Simulation summary

Q: What does Stillinger-Weber (force field) give for Cd4Zn2Se5Te [P3m1] (at 0.5 GPa)?
A: The mean atomic volume is 26.6 A^3/atom.

Task: estimate the rSCAN result for YAlP2 [P3m1].
Answer: mean atomic volume 25.5 A^3/atom

Task: estimate the DFT-r2SCAN result for Sr2CdIn3 [Cm].
Answer: mean atomic volume 29.5 A^3/atom

Q: What does r²SCAN+D3(BJ) give for Ga2MoWO8F2 [P-4m2]?
A: The mean atomic volume is 13.0 A^3/atom.

Task: estimate the DFT (LDA) result for Cs3Na3As2 [R-3m].
Answer: mean atomic volume 36.5 A^3/atom

Task: estimate the PET-OMAD-S (machine-learned potential) result for Mg3ZnSeTe3 [R3m].
Answer: mean atomic volume 30.1 A^3/atom

Task: estimate the DFT-PBEsol result for CaF2 [Fm-3m] (+0.75% uniaxial strain along [110]).
Answer: mean atomic volume 13.3 A^3/atom
Experiment gives unstrained CaF2 (Fm-3m) a volume of 13.59 Å³/atom (298 K, diffraction).

Q: What does DFT-PBEsol give for GaAlN2 [P3m1] (+2.4% biaxial strain in the (10-10) plane)?
A: The mean atomic volume is 11.3 A^3/atom.

Task: estimate the DFT-r2SCAN result for GaB2P3 [P3m1].
Answer: mean atomic volume 14.3 A^3/atom

Q: What does DFT-PBEsol give for InGa4As5 [I-4m2]?
A: The mean atomic volume is 23.7 A^3/atom.

Q: What does r²SCAN+rVV10 give for SnIn4Te7 [P-3m1]?
A: The mean atomic volume is 31.3 A^3/atom.

Task: estimate the DFT-r2SCAN result for Y2CN2O2 [P-3m1] (-3% biaxial strain in the (0001) plane).
Answer: mean atomic volume 13.4 A^3/atom

Task: estimate the DFT-r2SCAN result for D022 NbNi3.
Answer: mean atomic volume 12.1 A^3/atom
Experimentally, it has a volume of 12.14 Å³/atom (diffraction).

Q: What does DFT-HSE06 give for Ag3As11 [Cm] (+2% biaxial strain in the (001) plane)?
A: The mean atomic volume is 25.9 A^3/atom.

Task: estimate the PET-OMat-S (machine-learned potential) result for Ga3Al2Sb5 [C2].
Answer: mean atomic volume 30.1 A^3/atom

Q: What does HSE06+D3(BJ) give for Tl2Ga2Se3Te [R3m] (+1.6% biaxial strain in the (0001) plane)?
A: The mean atomic volume is 28.1 A^3/atom.

Task: estimate the DFT-r2SCAN result for CoO (cobalt(II) oxide) [R3m].
Answer: mean atomic volume 11.5 A^3/atom
When CoO (Fm-3m) is measured, the volume is 9.68 Å³/atom (diffraction).

Q: What does vdW-DF-cx give for WMo3Se8 [P-6m2] (+1.5% uniaxial strain along [11-20])?
A: The mean atomic volume is 20.3 A^3/atom.

Q: What does DFT-r2SCAN give for ScNbSn [P4/nmm]?
A: The mean atomic volume is 21.6 A^3/atom.

Q: What does AM05 give for CuAg2VTe4 [P-42m]?
A: The mean atomic volume is 29.8 A^3/atom.

Task: estimate the GFN1-xTB (tight binding) result for Ti2Ge5C7 [R3m] (+2.4% biaxial strain in the (0001) plane).
Answer: mean atomic volume 12.6 A^3/atom

Q: What does PET-MAD-S 1.6 (machine-learned potential) give for Sn2PbSi [P3m1] (at 4.5 GPa)?
A: The mean atomic volume is 30.1 A^3/atom.

Q: What does HSE06+D3(BJ) give for Bi2Se3 [P-3m1]?
A: The mean atomic volume is 27.8 A^3/atom.
In experiments on Bi2Se3 (R-3m), the volume is 28.38 Å³/atom (diffraction).

Q: What does vdW-DF-cx give for TiCl4 [I-42m]?
A: The mean atomic volume is 29.6 A^3/atom.
Measurements on TiCl4 (P21/c) find a volume of 29.62 Å³/atom (150 K, diffraction).